Computed values

VI5 in P-1, at 6 GPa
functional: rev-vdW-DF2
length of lattice vector a: 6.371 Å
cell length b: 6.907 Å
unit-cell parameter c: 9.403 Å
theoretical density: 6.627 g cm⁻³
mean nearest-neighbour distance: 2.595 Å
⟨d⟩ from the V site to its 6 NNs: 2.622 Å

montroydite (mercuric oxide) in Pnma, no. 62, under uniaxial strain of -1.5% in the [100] direction
functional: r²SCAN+D3(BJ)
length of lattice vector a: 6.586 Å
cell length b: 5.515 Å
unit-cell parameter c: 3.568 Å
theoretical density: 11.10 g cm⁻³
mean nearest-neighbour distance: 2.054 Å
min. O–1NN distance: 2.054 Å
observed: HgO (Pnma): a = 6.613, b = 5.521, c = 3.522 Å (diffraction, on the paper's own axes); unstrained HgO (montroydite, orthorhombic, Pnma): density = 11.1 g/cm³ (277 K)

RuScHf in Pmmm, no. 47
functional: r2SCAN
length of lattice vector a: 4.569 Å
cell length b: 4.588 Å
unit-cell parameter c: 10.72 Å
theoretical density: 9.589 g cm⁻³
mean nearest-neighbour distance: 2.828 Å
min. Sc–1NN distance: 2.753 Å

TaSrO3 in I4/mcm, no. 140, under uniaxial strain of +1.5% in the [110] direction
functional: r2SCAN
length of lattice vector a: 5.737 Å
unit-cell parameter c: 8.058 Å
theoretical density: 7.928 g cm⁻³
mean nearest-neighbour distance: 2.175 Å
min. O–1NN distance: 2.014 Å
longest O bond length in the first coordination shell: 2.047 Å

ordered Sn0.4Si0.2Ge0.4 in R3m, no. 160
functional: r2SCAN
length of lattice vector a: 4.229 Å
unit-cell parameter c: 52.23 Å
theoretical density: 5.059 g cm⁻³
mean nearest-neighbour distance: 2.540 Å

ZrCo2Sb2 in P-3m1
functional: r2SCAN
length of lattice vector a: 4.320 Å
unit-cell parameter c: 5.636 Å
theoretical density: 8.250 g cm⁻³
mean nearest-neighbour distance: 2.586 Å
min. Sb–1NN distance: 2.532 Å
longest Sb bond length in the first coordination shell: 2.648 Å

Sc3Sb2Te in C2/m, no. 12, ordered, space group Immm
functional: r2SCAN
length of lattice vector a: 7.207 Å
cell length b: 12.52 Å
unit-cell parameter c: 4.166 Å
theoretical density: 5.477 g cm⁻³
mean nearest-neighbour distance: 2.915 Å

L12 AlPt3, ε_biax = -2% in the (111) plane
functional: r2SCAN
length of lattice vector a: 3.861 Å
theoretical density: 17.68 g cm⁻³
mean nearest-neighbour distance: 2.696 Å
min. Pt–1NN distance: 2.696 Å
longest Pt bond length in the first coordination shell: 2.763 Å
strain perpendicular to the (111) plane: 1.632 %
observed: unstrained AlPt3 (Cu3Au type, Pm-3m): a = 3.876 Å; unstrained AlPt3 (phase not stated): density = 17.453 g/cm³ (X-ray)

C3H5N9 in P-1, no. 2, ε_biax = +3% in the (001) plane
functional: HSE06+D3
length of lattice vector a: 5.035 Å
cell length b: 6.057 Å
unit-cell parameter c: 11.77 Å
theoretical density: 1.608 g cm⁻³
mean nearest-neighbour distance: 1.185 Å
min. N–1NN distance: 1.014 Å

ordered Zn0.8Hg0.2Se0.2Te0.8 in P1, no. 1, ε_biax = +1.6% in the (001) plane
functional: HSE06
length of lattice vector a: 6.239 Å
cell length b: 7.620 Å
unit-cell parameter c: 7.444 Å
theoretical density: 5.947 g cm⁻³
mean nearest-neighbour distance: 2.606 Å
min. Te–1NN distance: 2.657 Å

HgAg2SiS4 in Pmn21, no. 31, ε_biax = -1.5% in the (001) plane
functional: HSE06
length of lattice vector a: 7.585 Å
cell length b: 6.967 Å
unit-cell parameter c: 6.708 Å
theoretical density: 5.366 g cm⁻³
mean nearest-neighbour distance: 2.275 Å
min. Si–1NN distance: 2.119 Å

ordered Mg0.2Cd0.8S0.6Te0.1Se0.3 in Pm, no. 6, under 2 GPa pressure
functional: r2SCAN
length of lattice vector a: 7.252 Å
cell length b: 4.195 Å
unit-cell parameter c: 17.25 Å
theoretical density: 4.808 g cm⁻³
mean nearest-neighbour distance: 2.532 Å
min. Se–1NN distance: 2.508 Å

Co2FeNiS6 in R3, +1.5% uniaxial strain along [0001]
functional: PBEsol
length of lattice vector a: 5.607 Å
unit-cell parameter c: 15.03 Å
theoretical density: 5.173 g cm⁻³
mean nearest-neighbour distance: 2.184 Å
min. Co–1NN distance: 2.178 Å
longest Co bond length in the first coordination shell: 2.274 Å

Al6RhIrW4 in P-3m1, no. 164
functional: r2SCAN
length of lattice vector a: 5.064 Å
unit-cell parameter c: 7.752 Å
theoretical density: 11.50 g cm⁻³
mean nearest-neighbour distance: 2.536 Å

NiAuF6 in R-3, no. 148
functional: r2SCAN
length of lattice vector a: 4.979 Å
unit-cell parameter c: 13.85 Å
theoretical density: 6.194 g cm⁻³
mean nearest-neighbour distance: 1.944 Å

ZnSnSb2 (zinc tin antimonide) in I-42d, no. 122, under uniaxial strain of +2.4% in the [110] direction
functional: r2SCAN
length of lattice vector a: 6.386 Å
unit-cell parameter c: 12.53 Å
theoretical density: 5.561 g cm⁻³
mean nearest-neighbour distance: 2.695 Å
min. Zn–1NN distance: 2.648 Å
longest Zn bond length in the first coordination shell: 2.669 Å
observed: unstrained ZnSnSb2 (chalcopyrite, I-42d): a = 6.273, c = 12.546 Å (298 K), density = 5.752 g/cm³ (X-ray)

Ta6FeAlGa in P-6, +0.5% uniaxial strain along [0001]
functional: r2SCAN
length of lattice vector a: 7.240 Å
unit-cell parameter c: 3.285 Å
theoretical density: 13.79 g cm⁻³
mean nearest-neighbour distance: 2.613 Å
min. Fe–1NN distance: 2.458 Å
longest Fe bond length in the first coordination shell: 2.458 Å

ordered In0.875Ga0.125Se0.5S0.5 in P3m1, no. 156
functional: HSE06+D3
length of lattice vector a: 3.911 Å
unit-cell parameter c: 33.72 Å
theoretical density: 4.898 g cm⁻³
mean nearest-neighbour distance: 2.557 Å
min. In–1NN distance: 2.524 Å
longest In bond length in the first coordination shell: 2.795 Å

In2Nb3Hf in P1, no. 1, ε_biax = -2% in the (001) plane
functional: r2SCAN
length of lattice vector a: 5.776 Å
cell length b: 5.780 Å
unit-cell parameter c: 7.367 Å
theoretical density: 9.878 g cm⁻³
mean nearest-neighbour distance: 2.862 Å
min. Hf–1NN distance: 2.878 Å

Ni2WTiSi2 in P21/m, no. 11
functional: r2SCAN
length of lattice vector a: 6.088 Å
cell length b: 3.621 Å
unit-cell parameter c: 6.931 Å
theoretical density: 8.811 g cm⁻³
mean nearest-neighbour distance: 2.367 Å
lattice parameter β (conventional cell): 91.20 °

Ag2CdGeS2Se2 in Fmm2
functional: HSE06
length of lattice vector a: 8.041 Å
cell length b: 8.254 Å
unit-cell parameter c: 12.00 Å
theoretical density: 5.195 g cm⁻³
mean nearest-neighbour distance: 2.393 Å

Fe2RuCr in P4/mmm, no. 123, under uniaxial strain of +0.8% in the [110] direction
functional: PBEsol
remark: doubtful
length of lattice vector a: 3.562 Å
unit-cell parameter c: 3.603 Å
theoretical density: 9.619 g cm⁻³
mean nearest-neighbour distance: 2.508 Å
min. Fe–1NN distance: 2.508 Å
longest Fe bond length in the first coordination shell: 2.533 Å

GeC (germanium carbide) in R-3m, no. 166
functional: r2SCAN
length of lattice vector a: 3.228 Å
unit-cell parameter c: 16.40 Å
theoretical density: 5.698 g cm⁻³
mean nearest-neighbour distance: 1.786 Å

MoPt2-type Ni2V, ε_biax = +2.4% in the (001) plane
functional: r2SCAN
length of lattice vector a: 2.563 Å
cell length b: 3.616 Å
unit-cell parameter c: 7.416 Å
theoretical density: 8.136 g cm⁻³
mean nearest-neighbour distance: 2.454 Å
min. Ni–1NN distance: 2.454 Å
observed: Ni2V (Immm): a = 2.559, b = 3.549, c = 7.641 Å (diffraction, on the paper's own axes)

Au5Cr3 in Cmmm, no. 65, ε_biax = +3% in the (001) plane
functional: PBEsol
remark: not the ground state
length of lattice vector a: 7.436 Å
cell length b: 8.697 Å
unit-cell parameter c: 4.122 Å
theoretical density: 14.21 g cm⁻³
mean nearest-neighbour distance: 2.746 Å
min. Cr–1NN distance: 2.665 Å

ludlockite Fe4PbAs10O22, ε_biax = -1% in the (001) plane
functional: r²SCAN+rVV10
remark: not the ground state
length of lattice vector a: 9.707 Å
cell length b: 10.25 Å
unit-cell parameter c: 11.96 Å
theoretical density: 4.742 g cm⁻³
mean nearest-neighbour distance: 1.818 Å
min. Pb–1NN distance: 2.531 Å
observed: Fe4PbAs10O22 (P-1): a = 10.41, b = 11.95, c = 9.86 Å (X-ray diffraction, on the paper's own axes); unstrained Fe4PbAs10O22 (ludlockite, P-1): density = 4.4 g/cm³ (measured specific gravity)

Hf3SSe3Te2 in Cm, no. 8, under uniaxial strain of -1.5% in the [010] direction
functional: r²SCAN+rVV10
length of lattice vector a: 14.44 Å
cell length b: 3.749 Å
unit-cell parameter c: 9.301 Å
theoretical density: 7.337 g cm⁻³
mean nearest-neighbour distance: 2.659 Å
min. S–1NN distance: 2.523 Å

BaSr3O8 in Fmmm, -1% uniaxial strain along [001]
functional: HSE06
length of lattice vector a: 8.577 Å
cell length b: 8.980 Å
unit-cell parameter c: 9.903 Å
theoretical density: 4.600 g cm⁻³
mean nearest-neighbour distance: 1.846 Å
min. Sr–1NN distance: 2.521 Å

ZrS2 (zirconium disulfide), 2D sheet
functional: r2SCAN
length of lattice vector a: 3.691 Å
mean nearest-neighbour distance: 2.570 Å
geometric thickness (center to center of the outermost atoms): 2.872 Å

Zr3PtS6Se2 in R-3m, no. 166
functional: HSE06
length of lattice vector a: 7.498 Å
unit-cell parameter c: 17.24 Å
theoretical density: 4.860 g cm⁻³
mean nearest-neighbour distance: 2.502 Å
min. Se–1NN distance: 2.680 Å
longest Se bond length in the first coordination shell: 2.680 Å

ordered MoReS2.5Te1.5 in P3m1, no. 156
functional: r²SCAN+D3(BJ)
length of lattice vector a: 3.316 Å
unit-cell parameter c: 25.65 Å
theoretical density: 7.527 g cm⁻³
mean nearest-neighbour distance: 2.476 Å

VHf in Pm-3m, no. 221, ferromagnetic alignment
functional: PBEsol
length of lattice vector a: 3.261 Å
theoretical density: 10.99 g cm⁻³
mean nearest-neighbour distance: 2.824 Å